Simulation summary

crystal & space group & system & lab value & method & remark & result \\
\hline
NbW2CN2 & P-6m2 & (11-20) surface, 8.7 Å film & - & PET-MAD-S 1.6 (machine-learned potential) & - & surface energy per unit area 3.05 J/m2 \\
B$_3$N$_2$P & Cm & V$_{\mathrm{B}}$ (q = 0) (site 1 of 6), 36-atom cell, from the pure elements & - & DFT-r2SCAN & doubtful: it includes the strain energy of another functional's geometry & defect formation enthalpy ΔH$_f$ -0.33 eV \\
AlAsBiIn & R3m & - & - & PET-OMAD-S (machine-learned potential) & - & elastic tensor component C$_{44}$ 18.28 GPa; Hill-averaged Poisson ratio 0.305; polycrystalline longitudinal sound velocity 3.554 km/s; speed of sound (shear waves, polycrystal) 1.880 km/s; Debye temperature from elastic wave velocities 201.5 K \\
TiSiO4 & Pmn21 & - & - & DFT-PBEsol & - & electron effective mass m* 1.16 m₀ \\
bcc In & - & Bi$_{\mathrm{In}}$, 1 in 32 & - & DFT-r2SCAN & doubtful & density of electronic states g(E) within roughly 0.4 eV on either side of the Fermi level 0.538 states/eV per atom \\
Ga$_2$In$_2$SSe$_3$ & P3m1 & Cd$_{\mathrm{Ga}}$ (site 2 of 2), 1 in 8 & - & PBE+D3(BJ) & - & length of lattice vector a 3.893 Å; c 16.10 Å; mean dopant–neighbour distance over the 4 closest atoms 2.655 Å; ΔV/V (per-atom volumes) 0.240 % \\
10H-PbI2 & P3m1 & sheet, 1 layer & - & PBE+D3 & - & E$_{vac}$ − E$_{VBM}$ 6.40 eV \\
C$_2$N$_2$Nb$_3$Ta & I4/mmm & - & - & DFT-PBEsol & - & density of electronic states g(E) within roughly 0.4 eV on either side of the Fermi level 0.404 states/eV per atom; energy relative to the composition-weighted average of Nb$_2$CN and Ta$_2$CN in their P4/mmm forms 1.177 meV per atom \\
β-NOTa & P2$_1$/c & - & - & DFT-PBE & doubtful: it includes the strain energy of another functional's geometry & heat of formation -1.90 eV atom⁻¹ \\
W3S5Se & Cm & - & - & HSE06@PBE & - & calculated largest spacing between adjacent energy levels near the Fermi level 1.336 eV; calculated occupied-unoccupied gap 1.336 eV \\
FeS & P4/nmm & atomically thin sheet, 1 layer & - & PBE+D3(BJ) & - & heat of formation -0.50 eV atom⁻¹ \\
BiI$_6$Sb & P312 & - & - & r2SCAN+D3(BJ) & - & heat of formation -0.72 eV atom⁻¹ \\
AgCuInSn & Pmn2$_1$ & - & - & PBEsol+D3(BJ) & - & density of electronic states g(E) within roughly 0.2 eV on either side of the Fermi level 0.356 states/eV per atom \\
ilmenite-type ZnSnO3 & R-3 & (0001) surface, 9.5 Å film & - & DFT-PBE & - & E$_{vac}$ − E$_{VBM}$ 6.87 eV \\
Pd3Ir2PtGe3 & Pm & - & - & PET-OMat-S (machine-learned potential) & - & bulk modulus K 177 GPa \\
Ge$_2$Si$_2$TiZr & F222 & (110) surface plane, 11.0 Å film & - & DFT-PBE & - & E$_{vac}$ − E$_F$ 3.90 eV \\
full-Heusler MnNi$_2$Sn & - & - & volume 13.85 Å³/atom (diffraction) & DFT-PBE & - & mean atomic volume 13.9 Å3/atom \\
Hf$_3$S$_4$Se$_2$ & Cm & atomically thin sheet, 1 layer & - & PBE+D3(BJ) & doubtful & electron effective mass m* 0.38 m₀ \\
GaIn$_2$O$_6$Sc & R3 & - & - & DFT-PBE & - & elastic tensor component C$_{44}$ 62.19 GPa; highest phonon frequency at q = 0 for the cell used in the calculation 596.9 cm⁻¹; energy relative to the composition-weighted average of ScIn$_3$O$_6$ and ScGa$_3$O$_6$ in their R3 forms 16.20 meV per atom; Hill-averaged Poisson ratio 0.323; polycrystalline longitudinal sound velocity 6.470 km/s; speed of sound (shear waves, polycrystal) 3.311 km/s \\
InGaP2 & P3m1 & (11-20) surface, 10.0 Å film & bulk Ga0.5In0.5P (alloy, F-43m): band gap 1.9 eV (298 K, direct, random alloy (disordered Ga/In)) & r2SCAN+D3(BJ) & - & calculated band gap 1.68 eV \\
ordered NiGe$_{0.5}$Si$_{0.5}$ & Pmm2 & (110) surface plane, 9.1 Å film & - & DFT-r2SCAN & doubtful: it includes the strain energy of another functional's geometry & surface energy per unit area 0.88 J/m2 \\
CuLaOSe & P4/nmm & - & band gap 2.8 eV (powder, diffuse reflectance absorption edge) & DFT-PBEsol & - & calculated smallest direct gap 1.411 eV \\
K2SnO3 & Pnma & neutral K vacancy, 24-atom cell, from the pure elements & - & DFT (LDA) & - & defect formation enthalpy ΔH$_f$ 4.64 eV \\
hcp Ir & P6$_3$/mmc & B$_{\mathrm{i}}$ (q = 0), 36-atom cell, from the pure elements & - & MS2 & doubtful: it includes the strain energy of another functional's geometry & defect formation enthalpy ΔH$_f$ 1.77 eV \\